Calculated properties

Compound; Symmetry; Case; Theory; Remark; Result; measured
orthorhombic Sr2GaAl2Ge; Pmm2, no. 25; (100) plane strained biaxially by -0.75%; PET-OMat-S (machine-learned potential); -; cell volume per atom 26.1 Å³ per atom; -
cubic AgAl5Te8; F-43m, no. 216; -; RPBE; doubtful; DOS within ~0.4 eV of EF 0.084 states/eV per atom; -
zinc-blende copper(I) chloride; F-43m, no. 216; -; SevenNet-0 (machine-learned potential); -; cell volume per atom 19.8 Å³ per atom; volume 19.90 Å³/atom (diffraction)
tetragonal ordered Ta2.5Nb0.5Sb; P-4m2, no. 115; -; r²SCAN; -; "lattice parameter a 5.280 Å; c lattice constant 5.267 Å; theoretical density 14.04 g/cm3; average nearest-neighbor distance ⟨dNN⟩ 2.713 Å; minimum first-shell coordination distance d_min of Sb 2.946 Å; longest Sb bond length in the first coordination shell 2.953 Å"; -
trigonal Hf4Nb; P-3m1, no. 164; 1 GPa; AM05; -; DOS within ~0.2 eV of EF 0.894 states/eV per atom; -
orthorhombic magnesium germanium arsenide; Pna2_1, no. 33; -; SevenNet-l3i5 (machine-learned potential); -; B0 55 GPa; -
cubic Au2CuSn; F-43m, no. 216; 1.5 GPa; GGA-PBEsol; -; "DOS within ~0.2 eV of EF 0.254 states/eV per atom; average vF 9.735 10⁵ m/s"; -
rhombohedral Sb2B3N5; R3m, no. 160; uniaxial [0001] strain of +2%; GGA-PBEsol; -; "DOS within ~0.2 eV of EF 0.309 states/eV per atom; strain energy 3.105 meV per atom; uniaxial normal stress (compression negative) 4.333 GPa"; -
trigonal Zn6SSe3Te2; P3m1, no. 156; 3 GPa; GLLB-SC; -; electron effective mass m* 0.13 m_e; -
hexagonal ordered Hg0.5Zn0.5; P-6m2, no. 187; -; GGA-PBEsol; -; cell volume per atom 19.0 Å³ per atom; -
orthorhombic Cs3TaNb2O9; Cmmm, no. 65; -; HSE06@PBE; -; computed minimum vertical band gap 3.176 eV; -
CuScNF; P3m1; -; WC; without LO-TO splitting; maximum zone-center phonon frequency (no LO-TO splitting) 588 1/cm; -
rhombohedral ZrTaC2; R-3m, no. 166; -; vdW-DF-cx; doubtful: it includes the strain energy of another functional's geometry; formation energy from the elements -0.89 eV atom⁻¹; -
cubic zinc sulfide; -; -; GW (G₀W₀@PBE); -; computed VBM–CBM gap 3.16 eV; band gap 3.8 eV (zincblende, direct)
BiScN2; C2/m; -; GGA-PBE; -; hole effective mass (harmonic mean over directions) 0.413 m_e; -
monoclinic ordered W0.6Mo0.4Si2; C2/m, no. 12; -; PET-OMat-S (machine-learned potential); -; lowest Γ-point phonon frequency excluding acoustic modes (imaginary reported as negative) 121.1 1/cm; -